Simulation summary

Si7C (Amm2), strained +3.38% in shear between [100] and [001] | HSEsol (remark: without LO-TO splitting) | maximum zone-center phonon frequency (no LO-TO splitting): 661 cm-1
Ir3CoSb4Se4 (R3) | DD-r2SCANH | theoretical lowest direct band-gap energy E_dir: 1.704 eV
Sn2As2STe4 (P-3m1), with the lattice vectors of Sn2Sb2STe4 | r2SCAN+rVV10 | avg. NN distance rNN: 2.950 Å | avg. NN distance at the As site (6 neighbors): 2.979 Å
Cs2SrF4 (I4/mmm), +1% biaxial strain in the (001) plane | PBEsol | strain energy per atom: 0.995 meV per atom | average in-plane stress (tensile positive): 0.664 GPa
rhombohedral LAO (R-3c) | PBEsol | lowest q = 0 optical phonon frequency ν_opt (minus sign if imaginary): 28.16 cm-1 | mean κ_lat (T = 300 K): 8.140 W/mK | lattice thermal conductivity κ⊥ (normal to c) at 300 K: 7.436 W/mK | κL,c(300 K): 9.548 W/mK | mean phonon thermal conductivity κph at 300 K, excluding phonon-isotope scattering: 8.148 W/mK; vs experimental value: thermal conductivity = 11.5 W/(m K) (295 K, dc heated bar), thermal conductivity = 0.32 W/(cm K), or 32 W/(m K) (single crystal, substrate at superconducting YBCO bolometer operating temperature), thermal conductivity = 9 W/(m K) (295 K)
AgLi3I4 (I-42m) | PBEsol+D3(BJ) | CBM effective mass: 0.31 m_e
pyrite-type platinum diarsenide | HSE06 | theoretical energy band gap: 0.68 eV; vs experimental value: band gap = 0.5 eV (polycrystal, thermal gap, approximate, sintered sample, resistivity vs temperature)
lanthana (La2O3) (R-3) | PBEsol | VRH shear modulus G: 45.74 GPa | VRH Young's modulus: 118.0 GPa | energy difference ΔE with respect to the P-3m1 phase: 99.63 meV per atom | Poisson's ratio (Voigt–Reuss–Hill average): 0.289 | aggregate compressional wave velocity VP: 5.137 km s⁻¹
Ga3As2Sb (P3m1), with the lattice vectors of In3As2Sb | r2SCAN+D3(BJ) | D(E) averaged from about 0.2 eV below to about 0.2 eV above EF: 0.042 states/eV per atom
Ta2AlLuO8 (P2/m) | PBEsol | lowest q = 0 optical phonon frequency ν_opt (minus sign if imaginary): 39.87 cm-1 | average high-frequency dielectric constant: 4.931 | directionally averaged long-wavelength refractive index: 2.220
Cu2CaSiO4 (I-42m) | r²SCAN | lowest q = 0 optical phonon frequency ν_opt (minus sign if imaginary): -50.03 cm-1
Ga3C (R-3m) | PET-OMat-S (machine-learned potential) | C44: 14.86 GPa | Poisson's ratio (Voigt–Reuss–Hill average): 0.296 | aggregate compressional wave velocity VP: 4.258 km s⁻¹ | polycrystalline shear wave velocity: 2.294 km s⁻¹ | θD from elastic constants: 310.3 K